At the r2SCAN level, Mn<sub>2</sub>NiRhN in P4/mmm, no. 123 shows a volume of 11.5 Å³ per atom. According to r2SCAN, KSeO<sub>3</sub>F in P-3m1, no. 164 has a volume of 20.7 Å³ per atom. At the r²SCAN+rVV10 level, CaGaSb in Cmcm shows a volume of 27.1 Å³ per atom. According to r2SCAN, K2ZnZr2F12·6H2O in P21/c has a volume of 11.1 Å³ per atom. At the r2SCAN level, Sr<sub>2</sub>Pt<sub>3</sub>Zn in P6<sub>3</sub>/mmc, no. 194 shows a volume of 20.0 Å³ per atom. According to r2SCAN, YCu11Ga in C2/m has a volume of 13.1 Å³ per atom. Experiment gives Rb2B12H12 (Fm-3) a volume of 12.28 Å³/atom (diffraction). At the r2SCAN level, rubidium dodecahydro-closo-dodecaborate (Rb<sub>2</sub>B<sub>12</sub>H<sub>12</sub>) in Fm-3, no. 202 shows a volume of 12.3 Å³ per atom. At the r2SCAN level, Zn2InTeO6 in C2/c shows a volume of 12.7 Å³ per atom. As measured, NbZn3 (Pm-3m) has a volume of 15.22 Å³/atom (diffraction). According to r2SCAN, L12 NbZn<sub>3</sub> has a volume of 14.8 Å³ per atom. At the r2SCAN level, Li3TmSc2Se6 in C2/m shows a volume of 21.2 Å³ per atom. Measurements on C6H14O6 (P21) find a volume of 7.64 Å³/atom (100 K, diffraction). According to r²SCAN+rVV10, C6H14O6 in P21 has a volume of 7.3 Å³ per atom. At the r2SCAN level, TiMo<sub>4</sub> in R-3m, no. 166 shows a volume of 15.6 Å³ per atom. At the r2SCAN level, ZrVMo in Imma, no. 74 shows a volume of 17.4 Å³ per atom. According to r²SCAN+rVV10, Ba8Bi3SbBr4 in R-3m has a volume of 42.1 Å³ per atom. In experiments on TbMn2 (Fd-3m), the volume is 18.65 Å³/atom (diffraction). According to r2SCAN, cubic Laves phase TbMn<sub>2</sub> has a volume of 20.1 Å³ per atom. According to r2SCAN, Fe4Pd15Bi in P4/mmm has a volume of 15.0 Å³ per atom. At the r2SCAN level, ScTi<sub>2</sub> in Cmcm, no. 63 shows a volume of 19.7 Å³ per atom. According to r2SCAN, Ba3Sr3Au4 in Amm2 has a volume of 35.0 Å³ per atom. According to r2SCAN, Sr<sub>3</sub>Ga<sub>2</sub> in C2/c, no. 15 has a volume of 32.6 Å³ per atom. According to r2SCAN, Ca<sub>4</sub>Pt<sub>2</sub>Ag in R-3m, no. 166 has a volume of 24.7 Å³ per atom. According to r²SCAN+rVV10, Cs2NpBr2Cl4 in I4/mmm has a volume of 33.7 Å³ per atom. According to r2SCAN, Nb<sub>8</sub>Mn in I4/mmm, no. 139 has a volume of 17.5 Å³ per atom. At the r2SCAN level, Ba7Sr2 in P-31m shows a volume of 66.1 Å³ per atom. Measurements on Ho2Te5O13 (P-1) find a volume of 15.31 Å³/atom (diffraction). At the r²SCAN+rVV10 level, Ho2Te5O13 in P-1 shows a volume of 14.9 Å³ per atom.